crystal & space group & system & theory & remark & result & measured \\
\hline
tetragonal AgNiIn(100) surface & No. 107 & 9.4 Å film & GGA-PBEsol & - & surface energy 1.17 J/m2 & - \\
α-MoSi$_{2}$(001) surface & No. 139 & 15.7 Å film & r²SCAN & doubtful: it includes the strain energy of another functional's geometry & surface energy 2.41 J/m2 & - \\
trigonal InGaNAs(11-20) surface & No. 156 & 5.7 Å film & GGA-PBE & - & ionization potential 5.12 eV & - \\
orthorhombic BGaAlP$_{3}$(010) surface & No. 44 & 3.6 Å film & GGA-PBEsol & - & mean distance to the nearest neighbour 2.101 Å; distance between the film's outermost nuclei 3.734 Å; shortest distance between two atoms 1.904 Å & - \\
MnP-type PdGe(001) surface & No. 62 & 12.4 Å film & GGA-PBEsol & - & mean distance to the nearest neighbour 2.485 Å; distance between the film's outermost nuclei 11.27 Å; shortest distance between two atoms 2.470 Å & - \\
Cs2SiCl5F & I4mm & - & DFT-LDA & - & energy of mixing from Cs2SiF6 and Cs2SiCl6 in the Fm-3m structure 10.89 meV/atom & - \\
rutile-type RuO$_{2}$ & - & Ir$_{Ru}$ center, 1 in 8 & DFT-LDA & - & density of states within about 0.4 eV of the Fermi level 0.594 states/eV per atom & - \\
trigonal ordered Sn$_{0.5}$Si$_{0.5}$C & No. 156 & - & HSE06@PBE & - & theoretical widest gap near the Fermi level 1.553 eV; theoretical gap between filled and empty levels 1.553 eV & - \\
monoclinic TiTaSi$_{4}$ & No. 12 & - & r²SCAN & doubtful: it includes the strain energy of another functional's geometry & formation energy -0.40 eV/atom & - \\
hexagonal ordered Hf$_{0.5}$Zr$_{0.5}$N & No. 187 & neutral Hf$_{Zr}$ center, 36-atom cell & GGA-PBEsol & - & mean outward shift of the defect site's first shell of neighbours -0.019 Å; largest shift of a host atom 0.020 Å & - \\
VSe2 & P-3m1 & sheet, 2 layers & PBE+D3(BJ) & - & cleavage energy 0.62 J/m2 & - \\
c-Na$_{3}$SbS$_{4}$(001) surface & - & 10.7 Å film & r²SCAN & - & electron affinity 3.96 eV & - \\
orthorhombic IrSbTe(100) surface & No. 29 & 9.6 Å film & revPBE & - & electron affinity 4.58 eV & - \\
monoclinic ordered Cd$_{0.75}$Zn$_{0.25}$Te(010) surface & No. 8 & 9.0 Å film & SevenNet-l3i5+D3(BJ) (machine-learned potential) & - & surface energy 0.31 J/m2 & - \\
monoclinic ordered Ta$_{0.5}$Nb$_{0.5}$C(010) surface & No. 12 & 14.2 Å film & PET-OMat-S (machine-learned potential) & - & surface energy 2.80 J/m2 & - \\
trigonal TaWSSe$_{3}$ & No. 156 & neutral V$_{Ta}$ center, 24-atom cell & DFT-LDA & - & density of states within about 0.4 eV of the Fermi level 0.233 states/eV per atom & - \\
NiAs-type PtBi & - & - & GGA-PBEsol & - & volume 22.6 Å³/atom & volume = 22.13 Å³/atom (diffraction) \\
orthorhombic HfZr$_{2}$N$_{3}$(001) surface & No. 71 & 14.4 Å film & optB86b-vdW & doubtful: it includes the strain energy of another functional's geometry & surface energy 2.94 J/m2 & - \\
rhombohedral Ga$_{2}$AsBi(11-20) surface & No. 160 & 8.4 Å film & DFT-LDA & - & surface energy 0.50 J/m2 & - \\
triclinic HfWO$_{4}$ & No. 2 & - & PET-OMAD-S (machine-learned potential) & - & volume 10.8 Å³/atom & - \\
cubic Fe(001) surface & No. 225 & 13.6 Å film & GGA-PBEsol & doubtful & mean distance to the nearest neighbour 2.344 Å; distance between the film's outermost nuclei 11.75 Å; shortest distance between two atoms 2.323 Å & - \\
rhombohedral InGaNSb(11-20) surface & No. 160 & 5.8 Å film & GGA-PBE & doubtful & density of states within about 0.2 eV of the Fermi level 0.135 states/eV per atom & - \\
orthorhombic ordered Hf$_{0.5}$Zr$_{0.5}$Si & No. 31 & - & PET-OMAD-S (machine-learned potential) & - & shear modulus (Hill average) 88.25 GPa; Young's modulus (Hill average) 218.8 GPa & - \\
trigonal Ca$_{2}$NH(11-20) surface & No. 164 & 5.3 Å film & MACE-MPA-0 (machine-learned potential) & - & surface energy 1.04 J/m2 & - \\